First-principles data

At the PBE+D3(BJ) level, GaIn3N4 (Pmmm, no. 47) (P = 3 GPa) shows a calculated VBM–CBM gap of 0.00 eV.
At the r²SCAN level, fluorite-type H2Y shows a bulk modulus B0 of 85 GPa. Experiment gives H2Y (Fm-3m) a bulk modulus of 86.4 GPa.
At the PBEsol level, BBaF10P (P-62m, no. 189) shows a volume per atom of 15.3 A^3/atom.
According to PET-MAD-S 1.6 (machine-learned potential), TiSiC2 (P3m1) has a shear modulus (VRH average) of 106.8 GPa, a Young's modulus (Voigt–Reuss–Hill average) of 268.6 GPa, an elastic stiffness c11 of 360.2 GPa, an elastic stiffness c12 of 104.7 GPa, an elastic stiffness c13 of 81.76 GPa and an elastic stiffness c33 of 399.2 GPa.
According to PET-OMat-S (machine-learned potential), MoNTi (P3m1, no. 156) has an E_form of -0.90 eV/atom.
According to PET-OMat-S+D3(BJ) (machine-learned potential), Hf2S6Zr (C2/m, no. 12) (biaxially strained by -4.5% in the (001) plane) (remark: without LO-TO splitting) has a top zone-centre optical mode of 352 1/cm.
At the PBE level, K2TaNbO6 (P4/mmm) (remark: doubtful: it includes the strain energy of another functional's geometry) shows an E_form of -2.57 eV/atom.
At the r²SCAN+D3(BJ) level, bismuthinite (Bi2S3) shows a longest center-to-vertex distance in the S coordination polyhedron of 3.037 angstrom.
According to rigid-ion Morse (force field), CaLi2O4Si (P3_121, no. 152) (uniaxially strained by +2.4% along [0001]) has a volume per atom of 11.2 A^3/atom. In experiments on unstrained CaLi2O4Si (I-42m), the volume is 10.33 Å³/atom (diffraction).
According to revPBE, Ru2CoNi (R-3m) (-1.2% biaxial strain in the (11-20) plane) has an electronic DOS in a window of about ±0.2 eV centered on the Fermi energy of 1.256 states/eV per atom, a Fermi velocity averaged over the Fermi surface of 3.581 10⁵ m/s, a spin polarization ratio near the Fermi energy of -4.30 % and a largest local spin magnetic moment μ_spin of 1.063 Bohr magnetons.
At the PBE level, BaCd4MgSb4 (P2/m, no. 10) shows a calculated VBM–CBM gap of 0.00 eV.
According to GW (G0W0@PBE), c-AsB (biaxially strained by -1.6% in the (001) plane) has a calculated VBM–CBM gap of 1.67 eV. In the lab, unstrained AsB (zincblende, F-43m) shows a band gap of 1.82 eV.
According to PET-OMat-S (machine-learned potential), HgSTe3Zn3 (Pmm2, no. 25) has a volume per atom of 28.8 A^3/atom.
At the PBE level, Li2O6PTa (R-3, no. 148) shows an E_form of -2.29 eV/atom.
According to vdW-DF-C09, Hf2SSe5Zr (P3m1, no. 156) (biaxially strained by -0.8% in the (0001) plane) has a ΔE vs. the undeformed cell of 1.408 meV/atom and a mean biaxial stress (tension positive) of -1.189 GPa.
According to PBE, HfO3Pb (I4/m, no. 87) (biaxially strained by +3% in the (001) plane) has a calculated VBM–CBM gap of 2.46 eV. When unstrained HfO3Pb (perovskite, Pbam) is measured, the band gap is 3.4 eV (optical measurement).
At the PBEsol level, Pb5S4Se2Sn (P1, no. 1) shows a volume per atom of 26.2 A^3/atom.
According to PBEsol, CoGeRu3Si3 (Pm, no. 6) (cell parameters taken from CoPt3GeSi3) has an average nearest-neighbor distance of 2.406 angstrom and an average nearest-neighbor distance at the 10-coordinate Ru site of 2.640 angstrom.
At the PET-OMat-S (machine-learned potential) level, Br3Cl3Cs2Mo (R3m, no. 160) (remark: without LO-TO splitting) shows a top zone-centre optical mode of 299 1/cm.
At the PBEsol level, NiCu2 (Fm-3m) shows a min. optical phonon freq. at Γ (imag. as negative) of 205.6 1/cm.
According to r²SCAN, Cd4Hg2S5Se (P3m1, no. 156) (biaxially strained by +1.5% in the (11-20) plane) has a volume per atom of 26.5 A^3/atom.
According to PBEsol, ClNRb4 (C2/m, no. 12) (biaxially strained by -2.4% in the (001) plane) has a ΔE vs. the undeformed cell of 1.763 meV/atom and a mean biaxial stress (tension positive) of -0.250 GPa.
According to PET-OMat-S (machine-learned potential), AgAs4Cu3S4 (Pm, no. 6) (biaxially strained by -3% in the (001) plane) has a ΔE vs. the undeformed cell of 12.11 meV/atom and a mean biaxial stress (tension positive) of -3.182 GPa.
According to LDA, Al3As3Mn6Zr (P-6m2, no. 187) has an electronic DOS in a window of about ±0.4 eV centered on the Fermi energy of 0.802 states/eV per atom, a spin polarization ratio near the Fermi energy of 20.76 % and a largest local spin magnetic moment μ_spin of 1.753 Bohr magnetons.
At the PBE level, AsGa4P3 (Cm, no. 8) (uniaxially strained by +3% along [010]) shows a longest center-to-vertex distance in the P coordination polyhedron of 2.430 angstrom and a strain averaged over the two transverse directions of -0.640 %.
At the PBEsol level, O4TiZr (Cmmm, no. 65) shows a calculated VBM–CBM gap of 2.07 eV. Experiment gives O4TiZr (alloy, Pbcn) a band gap of 3.65 eV (diffuse reflectance at room temperature).
According to SevenNet-0 (machine-learned potential), gamma-NOTa (uniaxially strained by -1% along [010]) has a volume per atom of 13.7 A^3/atom. In experiments on unstrained NOTa (C2/m), the volume is 13.51 Å³/atom (diffraction).
According to rev-vdW-DF2, BP (P-6m2, no. 187) (biaxially strained by +1% in the (0001) plane) has a volume per atom of 16.3 A^3/atom. Measurements on unstrained BP (F-43m) find a volume of 11.77 Å³/atom (diffraction).
According to PBEsol, CrMnPSb (P3m1) (on the lattice of CrMnPAs) has an average nearest-neighbor distance of 2.337 angstrom and an average nearest-neighbor distance at the 6-coordinate Sb site of 2.496 angstrom.
At the LDA level, WTiO4 (Cmmm) (+1% biaxial strain in the (010) plane) shows an electronic DOS in a window of about ±0.2 eV centered on the Fermi energy of 0.646 states/eV per atom.
At the PBE+U level, Ag2F5OV (P3_1, no. 144) shows a total magnetic moment per atom of 0.00 μB/atom.
At the r²SCAN level, N6NbTa4V (P-6, no. 174) shows a volume per atom of 11.1 A^3/atom.